{"compound": "MnBr2", "space_group": "P-3m1", "method": "LDA", "m_spin(Mn) [μB]": 4.22, "experiment": "ordered moment = 5 μB (CdI2 type, for Mn)"}
{"compound": "NaCl-type YbS", "method": "rVV10", "remark": "the same as its TO mode, since it is a metal in this method", "ωLO(Γ) [cm⁻¹]": 217, "experiment": "zone-centre LO phonon = 272 cm⁻¹ (300 K)"}
{"compound": "monoclinic TlGaSe2", "space_group": "C2/c", "method": "HSE06+D3", "remark": "D3 may have made this false; it relaxed far from the starting structure", "cell volume per atom [Å³ per atom]": 28, "experiment": "volume = 28.00 Å³/atom (diffraction)"}
{"compound": "B2 ScPt", "space_group": "Pm-3m", "method": "SCAN", "heat of formation [eV per atom]": -1.5, "experiment": "formation enthalpy = -209.6 kJ/mol"}
{"compound": "Sc5Si3", "space_group": "P63/mcm", "method": "r²SCAN", "a [Å]": 7.889, "unit-cell parameter c [Å]": 5.833, "experiment": "a = 7.861, c = 5.812 Å (cell quoted from ICSD entry 23932)"}
{"compound": "rocksalt NaCl", "space_group": "Fm-3m", "method": "PBEsol, at 300 K with vibrations, on the crystal relaxed again in that", "cell volume per atom [Å³ per atom]": 23, "experiment": "volume = 22.43 Å³/atom (diffraction)"}
{"compound": "B33 ZrNi", "space_group": "Cmcm", "method": "r2SCAN+rVV10", "cohesive energy (Ec) [eV per atom]": 5.90, "experiment": "cohesive energy = 5.88 eV per atom (B33 (CrB type))"}
{"compound": "cubic SiP2O7", "space_group": "Pa-3", "method": "r²SCAN", "remark": "the highest polar mode's", "ωTO(Γ) [cm⁻¹]": 1221}
{"compound": "chalcostibite CuSbS2", "method": "BLYP", "a [Å]": 6.330, "b [Å]": 3.934, "unit-cell parameter c [Å]": 15.462, "experiment": "a = 6.016, b = 3.797, c = 14.499 Å (diffraction, on the paper's own axes)"}
{"compound": "demicheleite-(Cl) (BiSCl)", "space_group": "Pnma", "method": "HSE06", "heat of formation [eV per atom]": -0.7, "experiment": "formation enthalpy = -207.5 kJ/mol, or -0.7169 eV/atom (powder, 298 K, decomposition pressure measurements)"}
{"compound": "iron aluminum silicide Fe3Al2Si4", "space_group": "Cmcm", "method": "HSEsol", "net spin moment [Bohr magnetons per atom]": 0.0}
{"compound": "rock-salt KCl", "space_group": "Fm-3m", "method": "HSE06+D3", "highest zone-center phonon frequency with LO-TO splitting [cm⁻¹]": 220, "ωLO(Γ) [cm⁻¹]": 220, "experiment": "zone-centre LO phonon = 214 cm⁻¹ (infrared reflectivity oscillator fit)"}
{"compound": "α-Ta2C", "method": "vdW-DF2", "a [Å]": 3.174, "unit-cell parameter c [Å]": 5.034, "experiment": "a = 3.091 Å (α, hexagonal)"}
{"compound": "P-phase NaNbO3", "space_group": "Pbcm", "method": "optB86b-vdW", "cell volume per atom [Å³ per atom]": 12, "experiment": "volume = 11.88 Å³/atom (diffraction)"}
{"compound": "B2 TiCo", "space_group": "Pm-3m", "method": "rev-vdW-DF2", "second-order elastic constant C33 [GPa]": 244, "second-order elastic constant C44 [GPa]": 63.3, "second-order elastic constant C66 [GPa]": 63.3, "experiment": "C44 = 68 GPa (rectangular parallelepiped resonance)"}
{"compound": "fcc YH2", "method": "revPBE", "heat of formation [eV per atom]": -0.6, "experiment": "formation enthalpy = -228 kJ/mol"}
{"compound": "FeTe2O5Br", "space_group": "P21/c", "method": "HSE06+D3", "remark": "D3 may have made this false", "calculated smallest direct band-gap energy Eg,dir [eV]": 2.95}
{"compound": "CaWO4", "space_group": "I41/a", "method": "PBE", "isotropic modulus of rigidity [GPa]": 32.3, "aggregate Young's modulus [GPa]": 84.4, "ν_iso": 0.305, "second-order elastic constant C11 [GPa]": 129, "second-order elastic constant C12 [GPa]": 51.6, "second-order elastic constant C13 [GPa]": 44.3, "experiment": "shear modulus = 37.18 GPa (tetragonal, 295 K, Hill average of single-crystal elastic constants), Young's modulus = 96 GPa, Poisson's ratio = 0.29, C11 = 143.87 GPa (single crystal), C12 = 61 GPa (scheelite, single crystal, 298 K), C13 = 41 GPa (scheelite, single crystal, 298 K)"}
{"compound": "buetschliite (K2Ca(CO3)2)", "method": "HSEsol", "a [Å]": 5.330, "unit-cell parameter c [Å]": 18.038, "experiment": "a = 5.382, c = 18.156 Å (bütschliite)"}
{"compound": "bixbyite La2O3", "method": "vdW-DF3-opt2", "cell volume per atom [Å³ per atom]": 18, "experiment": "volume = 18.62 Å³/atom (diffraction)"}
{"compound": "chalcopyrite ZnGeP2", "method": "r2SCAN+D3", "second-order elastic constant C33 [GPa]": 139, "second-order elastic constant C44 [GPa]": 72.8, "second-order elastic constant C66 [GPa]": 71.7}
{"compound": "zinc-blende CuCl", "space_group": "F-43m", "method": "HSE06", "second-order elastic constant C33 [GPa]": 54.3, "second-order elastic constant C44 [GPa]": 16.9, "second-order elastic constant C66 [GPa]": 16.9, "experiment": "C44 = 13.6 GPa (cubic, single crystal, 298 K)"}
{"compound": "beta-NbPt3", "method": "revTPSS", "heat of formation [eV per atom]": -0.7}
{"compound": "Cr2SiO4", "space_group": "Fddd", "method": "PBE+D3", "remark": "D3 may have made this false", "m_spin(Cr) [μB]": 2.60}